DFT results

PBEsol+DMFT run on NbCo4Cu (space group F-43m, cubic), neutral missing Cu atom (v_Cu), 24 atoms/cell finished: largest local d moment surviving at long times in the paramagnet = 0.455 μ_B, largest instantaneous d-shell magnetic moment = 1.762 μ_B
r2SCAN+rVV10 run on Sr2Pt5Ag5 (space group Pmmm, orthorhombic), Pt-site Au (Au_Pt) (next to 5 Ag and 3 Pt), 1/10 substitution finished: N(E) within ~0.4 eV of EF = 0.337 states/eV per atom
HSE06 run on La2Pt4AlGe3 (space group P-4m2, tetragonal), neutral missing Pt atom (v_Pt) (site 1 of 3), 30-atom supercell, referenced to the pure elements (remark: doubtful: it includes the strain energy of another functional's geometry) finished: formation energy E_f = 1.6 eV
r2SCAN run on V2W5 (space group C2/m, monoclinic), (001) slab, 6.9 Å thick film finished: N(E) within ~0.2 eV of EF = 0.916 states/eV per atom
r2SCAN+rVV10 run on γ-manganese(IV) oxide (space group C2/m, monoclinic), (001) slab, 19.6 Å thick film (remark: not the ground state) finished: surface energy σ = 1.2 J/m2
r2SCAN+rVV10 run on Tl2CO3 (dithallium carbonate) (space group C2/m, monoclinic), (001) slab, 19.2 Å thick film finished: EA = 2.8 eV
PBEsol run on Ni2TlSe2 (space group I4/mmm, tetragonal) finished: calculated energy band gap = 0.0 eV [experiment: band gap = 0 eV (a metal, no gap)]
HSE06 run on kagome-staircase nickel orthovanadate, vanadium-site Hf (Hf_V), 1/4 substitution finished: calculated maximum gap around the Fermi energy = 2.253 eV, calculated ε(lowest unoccupied) − ε(highest occupied) = 0.195 eV, net spin magnetization integrated over the cell = 11 μ_B, largest atomic spin magnetic moment = 1.717 μ_B [experiment: undoped Ni3V2O8 (Kagome staircase, Cmce): band gap = 2.29 eV (single crystal, 300 K, optical absorption)]
r2SCAN run on SrMg2InSn (space group I4mm), (100) surface, 4.7 Å film finished: N(E) within ~0.2 eV of EF = 0.500 states/eV per atom
HSE06 run on HfPdAs (space group P-62m) finished: calculated energy band gap = 0.0 eV
rVV10 run on ThOHCl (space group R-3m), sheet, 1 layer finished: EA = 4.1 eV
optPBE-vdW run on CaAu2GaAl (space group P4/nmm), (100) surface, 8.6 Å film (remark: doubtful) finished: N(E) within ~0.2 eV of EF = 0.403 states/eV per atom
r2SCAN run on monoclinic barium bismuth oxide (space group C2/m, monoclinic) finished: cell volume per atom = 17 Å3/atom [experiment: volume = 16.42 Å³/atom (diffraction)]
PET-MAD-S 1.6 (machine-learned potential) run on NaTaN2 (space group I-42d, tetragonal) finished: heat of formation = -1.1 eV per atom
HSE06+D3(BJ) run on Sn4GeSSe9 (space group Cm, monoclinic), 2D sheet, number of layers: 2 (remark: doubtful) finished: EA = 5.3 eV
OFR2 run on Hf3TiSe6Te2 (space group P2/m, monoclinic) finished: N(E) within ~0.4 eV of EF = 0.276 states/eV per atom
r2SCAN run on GaAl2P3 (space group Cmc2_1, orthorhombic), (010) slab, 10.0 Å thick film finished: ionization potential (IP) = 5.8 eV
HSEsol run on CsBi2F7, (100)-oriented slab, film thickness ~7 Å, plane indexed on the ordered lattice finished: ionization potential (IP) = 7.4 eV
r2SCAN run on Ti2IrNiCu2Al2 (space group P-4m2, tetragonal) finished: lattice constant a = 4.227 Å, cell parameter along the c axis = 6.011 Å
r2SCAN+rVV10 run on Rb2MnHgCl6 (space group Fm-3m, cubic), (100) slab, 14.4 Å thick film (remark: not the ground state) finished: calculated energy band gap = 0.7 eV
LDA run on MgCuS2 (space group P3m1), (11-20) surface, 5.7 Å film (remark: doubtful: it includes the strain energy of another functional's geometry) finished: surface energy σ = 0.7 J/m2
r2SCAN+D3(BJ)-ATM run on ZnAlPS (space group R3m, rhombohedral) finished: average electron effective mass = 0.37 m_0
r2SCAN run on BaSr2Mg (space group P4mm, tetragonal) finished: cell volume per atom = 49 Å3/atom
r2SCAN run on Hf2AuN (space group P6_3/mmc, hexagonal) finished: N(E) within ~0.4 eV of EF = 0.420 states/eV per atom
HSE03 run on Mg2TiRh4In (space group P4/mmm, tetragonal) finished: N(E) within ~0.4 eV of EF = 0.223 states/eV per atom
PBEsol run on δ-Al3Ni2 (space group P-3m1, trigonal), Al-site Li (Li_Al) (6-fold site), 1/18 substitution finished: substitution energy = 1.5 eV
HSE06 run on Y5PdCu4 (space group P4/mmm), neutral Pd-on-Cu antisite (site 2 of 2), 40-atom cell finished: N(E) within ~0.4 eV of EF = 0.538 states/eV per atom
PBEsol run on Zr3Fe2Rh (space group P4/mmm, tetragonal), (101) slab, 12.0 Å thick film finished: WF = 3.8 eV
PBEsol run on SrHOCl (space group P63mc), (11-20) surface, 8.2 Å film finished: calculated lowest direct band-gap energy E_dir = 4.298 eV
LDA run on L12 NbRu3, Nb-site Pb (Pb_Nb), 1/8 substitution finished: N(E) within ~0.4 eV of EF = 1.156 states/eV per atom
r2SCAN run on ZrMo3C2N2 (space group C2/m, monoclinic), (010) slab, 7.4 Å thick film finished: surface energy σ = 2.7 J/m2
PET-OMat-S (machine-learned potential) run on Nb2WRuO8 (space group Cmmm, orthorhombic), (010) slab, 10.3 Å thick film finished: surface energy σ = 0.7 J/m2